First-principles data

DFT (r2SCAN) run on L12 TiRh3 finished: cell volume per atom = 13.9 Å3/atom [measured: volume = 13.96 Å³/atom (diffraction)]
DFT (r2SCAN) run on Ti2ZnN(001) surface in Cmcm, orthorhombic finished: electron work function = 3.85 eV
r2SCAN+rVV10 run on NaPb4S5 in Immm, (105) surface finished: electron work function = 4.88 eV
DFT (r2SCAN) run on Zn3Se2S in Cc, monoclinic finished: κ_lat along the a axis at 300 K from the phonon Boltzmann equation in r2SCAN = 15.34 W/mK, b-axis κl at T = 300 K obtained by solving the BTE with the r²SCAN functional = 13.69 W/mK, r2SCAN BTE lattice thermal conductivity along c at 300 K = 15.02 W/mK, phonon mean free path at which the normalized cumulative κL reaches 0.5 (BTE with r2SCAN, T = 300 K) = 205.9 nm, isotropic average of the lattice thermal conductivity tensor at 300 K without isotopic disorder (phonon Boltzmann equation, r2SCAN meta-GGA) = 15.11 W/mK, 4-phonon to total scattering rate ratio for heat-carrying modes (phonon BTE, r2SCAN, 300 K) = 13.5 %
DFT (r2SCAN) run on ordered Ta0.6Nb0.4 in I4/mmm, tetragonal finished: density = 13.43 g/cm³, energy relative to competing phases = 9 meV per atom, cohesion energy = 7.34 eV per atom, total density of states (TDOS) at EF = 1.33 per eV per atom
r2SCAN+rVV10 run on AlV3O9(10-1) surface in C2/c, monoclinic finished: γ_surf = 0.69 J/m2
DFT (r2SCAN) run on CrAl7 in Cmmm, element: Al finished: average Al 2p3/2 screening shift = 0.07 eV
G0W0@r2SCAN run on NaMgBO3 in C2/c, monoclinic finished: hole complexity factor (G0W0) = 2.0, hole mass mh at the G_0W_0 level (min. over directions) = 1.04 mₑ, maximum directional hole effective mass (G₀W₀) = 14.44 mₑ, assured hole complexity factor (G0W0) = 1.8, assured hole density-of-states effective mass (G0W0) = 2.19 mₑ
DFT (r2SCAN) run on body-centered cubic barium finished: magnetic moment per atom = 0.00 μB per atom
r2SCAN+rVV10 run on Fe12As5 in R32, rhombohedral finished: shear modulus = 47 GPa, Young's modulus E = 125 GPa
DFT (r2SCAN) run on Fe2Rh5Ge in Pbam, orthorhombic finished: E_form = -0.30 eV per atom
r2SCAN, without spin-orbit coupling, over all directions run on Mg2GeSiN4 in I-4 finished: me* = 0.38 mₑ
full matrix elements in PBEsol, on HSE06's bands run on SnS2 in R-3m (remark: not converged) finished: electron mobility μe (full matrix elements) = 98 cm²/Vs
DFT (r2SCAN) run on ordered SnTe0.5S0.5 in P21/m, monoclinic finished: shear modulus = 16 GPa, Young's modulus E = 40 GPa
Meep, on r2SCAN+U with the gap of HSE06 run on Fe4O5 in Cmcm, orthorhombic finished: wire-grid extinction ratio (ER) at λ = 248 nm = 19.9 dB, TM transmittance of the wire-grid polarizer at 248 nm = 51 %
PBEsol, with the gap widened to HSE06's run on AgCd2AlTe4 in I-42m, tetragonal finished: optical dielectric constant ε∞ with the gap opened to match HSE06 = 7.2, total (electronic + ionic) dielectric constant with the gap shifted to that of HSE06 = 10.0
r2SCAN+rVV10 run on MgNiBr4 in C2/m finished: cell volume per atom = 24.9 Å3/atom
DFT (r2SCAN) run on NiPd2Te2 in Ibam, orthorhombic finished: r2SCAN superconducting coherence length in the clean limit = 3015 nm, clean-limit London penetration depth (r2SCAN) = 64 nm, twice the first moment of the Eliashberg function α²F(ω) = 64 meV², α²F-weighted log-average phonon energy from r2SCAN = 9.8 meV
Boltzmann equation in r2SCAN run on CuGa3As2Te2 in P-4m2, tetragonal finished: coherence fraction κC/(κP + κC) at 300 K from r2SCAN BTE calculations = 0.42 %, κL anisotropy (max/min) at 300 K from the r²SCAN phonon BTE = 1.63, lattice thermal conductivity along the least conductive direction at 300 K (BTE, r2SCAN) = 9.34 W/mK, average phonon linewidth-to-frequency ratio at 300 K from the Boltzmann transport equation with r2SCAN = 0.69 %, average lattice thermal conductivity at 300 K from the Boltzmann transport equation with r2SCAN = 13.26 W/mK
r2SCAN+U run on CdNi2O4 in I41/amd, tetragonal finished: magnetic moment per atom = 0.29 μB per atom
DFT (r2SCAN) run on Ag5Al3 in C2/m, monoclinic finished: E_form = -0.03 eV per atom
HSE06+D3 run on BiSnO2Cl in I4mm, tetragonal finished: E_form = -1.32 eV per atom
hybrid DFT (HSE06) run on SrSn(AsO4)2 in C2/m, monoclinic finished: calculated Eg = 4.64 eV
HSE06+D3 run on Mg3Al2Se6 in R-3m, rhombohedral, temperature: 300, grain: 1 finished: average lattice thermal conductivity without isotope scattering at 300 K from the Boltzmann transport equation using HSE06 = 6.26 W/mK, four-phonon scattering fraction for heat-carrying phonons at 300 K (BTE, HSE06) = 9.4 %, phonon MFP at 50% of cumulative κL at 300 K from the HSE06 Boltzmann transport equation = 29.5 nm
r2SCAN, intrinsic part, bands filled at 300 K run on IrPdB in Fdd2 finished: spin Hall conductivity (r2SCAN) = 345 ħ/e S/cm, unconventional spin Hall conductivity (r²SCAN, spin polarisation along the spin flow) = 181 ħ/e S/cm
evGW0 from r2SCAN run on magnesium zirconate (MgZrO3) in R3c, rhombohedral finished: minimum direct band gap (evGW0) = 7.56 eV
strained cells' levels (r2SCAN, without spin-orbit coupling) run on GaAl2N3 in Cmc21, orthorhombic, temperature: 600, bands: hse06, carriers: holes, doping: 19 finished: valence-band deformation potential = 3.9 eV
r2SCAN's bands fitted to HSE06's (with spin-orbit coupling) run on chalcopyrite magnesium silicon arsenide finished: HSE06+SOC band gap of the bands used = 1.76 eV
DFT (r2SCAN) run on Ca2Pd3Al(01-12) surface in R-3m, rhombohedral finished: electron work function = 3.32 eV
G0W0@r2SCAN run on NaSn4Se8 in P-3m1, trigonal, start: r²SCAN finished: quasiparticle residue ZF at the Fermi surface in G₀W₀ starting from r2SCAN = 0.643, band narrowing at EF from r2SCAN to G0W0 = -2 %, occupied quasiparticle bandwidth from one-shot GW on r2SCAN = 0.51 eV
hybrid DFT (HSE06) run on Zr2TiO6 in P42/mnm, tetragonal finished: lattice thermal conductivity (LTC) along the highest-LTC direction, HSE06-BTE, 300 K = 4.56 W/mK
DD-RSH-CAM with spin-orbit coupling run on YZnPO in R-3m, rhombohedral finished: calculated Eg = 2.27 eV